We ran r2SCAN+rVV10 on Sr$_{2}$HgPb intermetallic (Fm$\bar{3}$m) and found that its net magnetization is 0.00 μB per atom.

We ran DFT-PBE on the calcium beryllium germanide CaBe$_{2}$Ge$_{2}$ (P4/nmm) and found that its volume is 16.0 Å³/atom. As measured, it has a volume of 16.03 Å³/atom (diffraction).